Task: estimate the PBEsol result for AlPt (space group R-3m) (using the NiPt cell parameters).
Answer: density of states within about 0.2 eV of the Fermi level 0.330 states/eV per atom and mean Fermi velocity 8.073 10⁵ m/s

Task: estimate the rev-vdW-DF2 result for PbSi2C2Sn (space group P3m1) ((0001) in-plane biaxial strain of +1.5%).
Answer: density of states within about 0.2 eV of the Fermi level 0.302 states/eV per atom, energy relative to the unstrained cell 7.679 meV/atom and mean in-plane stress, positive in tension 4.715 GPa

Task: estimate the PBEsol result for TiIr2PtSi4 (space group Pm) ([010] axis strained uniaxially by -1%).
Answer: density of states within about 0.2 eV of the Fermi level 0.477 states/eV per atom, energy relative to the unstrained cell 0.347 meV/atom and uniaxial stress, positive in tension -0.863 GPa

Task: estimate the MS2 result for a sheet of RuOCl2.
Answer: density of states within about 0.2 eV of the Fermi level 0.253 states/eV per atom

Q: What does RPBE give for Fe2CuNi5 (space group Pmmm) (biaxially strained by +1% in the (001) plane, cell otherwise fixed)?
A: The density of states within about 0.2 eV of the Fermi level is 0.734 states/eV per atom, the spin polarisation near the Fermi level is -51.85 % and the largest spin moment on one atom is 2.975 μB.

Experiment gives InSb (F-43m) a shear modulus of 22.1 GPa (isotropic average of measured elastic constants). Experiment gives InSb (zincblende, F-43m) a Young's modulus of 61.9 GPa (isotropic polycrystal average).
Task: estimate the PBEsol result for B1 InSb.
Answer: density of states within about 0.2 eV of the Fermi level 0.621 states/eV per atom, mean Fermi velocity 9.965 10⁵ m/s, shear modulus (Hill average) 16.20 GPa, Young's modulus (Hill average) 44.37 GPa, elastic constant C11 121.8 GPa and elastic constant C12 24.43 GPa

Q: What does r2SCAN give for TiVCo2 (space group Pmm2) ((001) in-plane biaxial strain of +2.4%)?
A: The density of states within about 0.2 eV of the Fermi level is 1.360 states/eV per atom and the mean Fermi velocity is 2.257 10⁵ m/s.

Q: What does PW91 give for rock-salt LaSe?
A: The density of states within about 0.2 eV of the Fermi level is 0.646 states/eV per atom and the mean Fermi velocity is 6.383 10⁵ m/s.

Q: What does LDA give for HfTa2O6 (space group I4/mmm)?
A: The density of states within about 0.2 eV of the Fermi level is 0.966 states/eV per atom.

Task: estimate the revTPSS result for Ba2NbSnO6 (space group P4/mmm) (remark: doubtful).
Answer: density of states within about 0.2 eV of the Fermi level 0.143 states/eV per atom

Q: What does PBEsol give for NbTiSi4 (space group Amm2)?
A: The density of states within about 0.2 eV of the Fermi level is 0.414 states/eV per atom.

Q: What does r2SCAN+rVV10 give for rutile VO2?
A: The density of states within about 0.2 eV of the Fermi level is 0.448 states/eV per atom, the spin polarisation near the Fermi level is 100 % and the largest spin moment on one atom is 1.113 μB.

Q: What does r2SCAN+rVV10 give for InBN2 (space group P-6m2)?
A: The density of states within about 0.2 eV of the Fermi level is 0.103 states/eV per atom.

Q: What does r2SCAN+rVV10 give for TaAs2 (space group I4/mmm) (using the WAs2 cell parameters) (remark: doubtful: it relaxed to a cell whose proportions differ from the given one's by over 8%)?
A: The density of states within about 0.2 eV of the Fermi level is 0.728 states/eV per atom and the mean Fermi velocity is 4.694 10⁵ m/s.

Q: What does LDA give for GeSiCSn (space group R3m)?
A: The density of states within about 0.2 eV of the Fermi level is 0.366 states/eV per atom and the mean Fermi velocity is 8.826 10⁵ m/s.

Q: What does PBE give for B2 ScAl (space group Pm-3m)?
A: The density of states within about 0.2 eV of the Fermi level is 0.419 states/eV per atom, the mean Fermi velocity is 4.527 10⁵ m/s, the shear modulus (Hill average) is 40.06 GPa, the Young's modulus (Hill average) is 102.2 GPa, the elastic constant C11 is 90.79 GPa and the elastic constant C12 is 68.74 GPa.

Task: estimate the PBE result for TiMoH (space group Cm).
Answer: density of states within about 0.2 eV of the Fermi level 0.728 states/eV per atom and mean Fermi velocity 3.573 10⁵ m/s

Q: What does vdW-DF-C09 give for Ti3TaIrCu5 (space group Amm2) (at 8 GPa)?
A: The density of states within about 0.2 eV of the Fermi level is 0.512 states/eV per atom.

Q: What does PBE give for SnSrNb2O6 (space group P4/mmm)?
A: The density of states within about 0.2 eV of the Fermi level is 0.351 states/eV per atom.

Q: What does PBEsol give for BaSiN2 (space group P-6m2) (on the lattice of PbSiN2)?
A: The density of states within about 0.2 eV of the Fermi level is 0.616 states/eV per atom and the mean Fermi velocity is 4.304 10⁵ m/s.

Q: What does PBEsol give for Co2Ag2In3Al3 (space group Pm) (-1.5% biaxial strain in the (001) plane) (remark: doubtful)?
A: The density of states within about 0.2 eV of the Fermi level is 0.325 states/eV per atom and the energy relative to the unstrained cell is 3.713 meV/atom.

Q: What does PBE give for VMn (space group Pm-3m)?
A: The density of states within about 0.2 eV of the Fermi level is 0.371 states/eV per atom and the mean Fermi velocity is 4.885 10⁵ m/s.

Q: What does PBEsol give for YPt2Si2 (space group P4/nmm)?
A: The density of states within about 0.2 eV of the Fermi level is 0.492 states/eV per atom.

Q: What does PBE give for PdCuIn (space group P3m1) (using the AuCuIn cell parameters)?
A: The density of states within about 0.2 eV of the Fermi level is 0.377 states/eV per atom.